Simulation summary

Calculations on Zn2SeTe [R3m] with HSE06@PBE yield a calculated min. direct gap of 1.258 eV. Measurements on ZnSe0.5Te0.5 (alloy, F-43m) find a band gap of 2.12 eV.
Calculations on ZnTiO3 [C2/m] with revTPSS yield a calculated min. direct gap of 3.104 eV. Experiment gives ZnTiO3 (R-3) a band gap of 3.1 eV.
Calculations on LiNbO3 [C2/m] with PBE yield a calculated min. direct gap of 3.772 eV. Experimentally, LiNbO3 (R3c) has a smallest direct gap of 4.3 eV (single crystal, 298 K, direct transition).
With HSE06, we obtain for In3GaP2As2 [P-4m2] ([100], [001] shear strain component = +4.5%) (remark: doubtful: the step to a band edge, which was taken from another method's bands, may not hold here) a calculated min. direct gap of 0.435 eV.
With GW (G0W0 from PBE), we obtain for ZnTe [F-43m] a calculated min. direct gap of 2.282 eV. As measured, it has a band gap of 2.28 eV (298 K).
With HSE06, we obtain for 2H-SiC a calculated min. direct gap of 5.052 eV. Measurements on SiC (3C, F-43m) find a smallest direct gap of 6.0 eV (298 K).
Calculations on LiScHf2O6 [Pmm2] with LAK yield a calculated min. direct gap of 3.934 eV.
With PBE0, we obtain for SnGeTe2 [Cm] (+2.25% biaxial (001) strain at constant perpendicular cell length) a calculated min. direct gap of 1.224 eV.
Calculations on In2GaAsSb2 [Pmn2_1] ([100] axis strained by +2.4%, remaining dimensions unchanged) with r2SCANh yield a calculated min. direct gap of 0.436 eV.
Calculations on rocksalt AlN with HSEsol yield a calculated min. direct gap of 7.210 eV. Experimentally, AlN (F-43m) has a smallest direct gap of 5.93 eV (film, spectroscopic ellipsometry).
Calculations on Cs2Tl2BrCl5 [I4mm] with HSE06@PBE yield a calculated min. direct gap of 2.024 eV.
With PBEsol, we obtain for W3MoO12 [P4mm] (at a pressure of 12 GPa) a calculated min. direct gap of 0.344 eV.
With HSE06@PBE, we obtain for MgCd2SeTe2 [P3m1] (uniaxial strain ε = -0.8% along [1-100]) a calculated min. direct gap of 1.593 eV.
With GW (G0W0 from PBE), we obtain for NaInS2 [R-3m] (+3% biaxial strain parallel to (0001)) a calculated min. direct gap of 2.901 eV.
Calculations on a sheet of Mo2S3Se (-1% biaxial strain in its plane) with HSE06@PBE yield a calculated min. direct gap of 2.288 eV.
With LAK, we obtain for Ga4Sb3Bi [Cm] (remark: doubtful: the gap is so narrow that the bands may be crossed or inverted) a calculated min. direct gap of 0.091 eV.
Calculations on PbCaZrSnO6 [F-43m] with PBE yield a calculated min. direct gap of 3.182 eV.
Calculations on a two-dimensional crystal of Pb2Sn2I7Br with HSE06 yield a calculated min. direct gap of 3.258 eV.
With PBE0+D4, we obtain for CdZnSeS [Pmm2] (-1% biaxial strain in the (001) plane) a calculated min. direct gap of 2.538 eV. In experiments on Cd0.5Zn0.5S0.5Se0.5 (wurtzite, P63mc), the band gap is 2.45 eV (film, 300 K, optical transmission).
With optB88-vdW, we obtain for GaAl2InO6 [R3] ([1-100], [0001] shear strain component = +0.75%) a calculated min. direct gap of 3.439 eV.
Calculations on WSTe [P-3m1] with optB88-vdW yield a calculated min. direct gap of 1.520 eV.
With WC, we obtain for defect chalcopyrite CdAl2S4 a calculated min. direct gap of 2.848 eV. In the lab, it shows an optical gap of 3.94 eV (assuming a direct transition, at 85 K, from optical transmittance and reflectance, on a single crystal).
With HSE06+D4, we obtain for Ag2S [Cmcm] (remark: doubtful: the step to a band edge, which was taken from another method's bands, may not hold here) a calculated min. direct gap of 1.677 eV. Measurements on Ag2S (P21/c) find a band gap of 0.9 eV (300 K).
With PBEsol, we obtain for Au3TaS2Te2 [Cmm2] (-2.4% biaxial strain in the (010) plane) a calculated min. direct gap of 1.159 eV.
With HSEsol, we obtain for β-K2CO3 a calculated min. direct gap of 5.446 eV.
Calculations on a two-dimensional crystal of TiS2 (fixed TiSe2 cell) with HSE06 yield a calculated min. direct gap of 1.363 eV.
With B3LYP, we obtain for KGaF4 [I-4m2] a calculated min. direct gap of 7.809 eV.
Calculations on Mg2Zn2STe3 [Pm] with r²SCAN yield a calculated min. direct gap of 1.063 eV.
Calculations on Sc3AlN4 [P4/mmm] (uniaxial strain ε = -1.2% along [110]) with r²SCAN yield a calculated min. direct gap of 0.433 eV.
With PBEsol, we obtain for ScBa2TaO6 [Pmmm] (fixed ScPb2TaO6 cell) a calculated min. direct gap of 2.745 eV. In the lab, unstrained ScBa2TaO6 (Fm-3m) shows a band gap of 4.66 eV (powder, diffuse reflectance).
Calculations on InGaS2 [P-6m2] (uniaxial strain ε = -3.6% along [0001]) with HSE06@PBE yield a calculated min. direct gap of 1.505 eV.
With HSE06, we obtain for LiInSn2O6 [Pmm2] (-1.5% biaxial strain parallel to (001)) a calculated min. direct gap of 2.615 eV.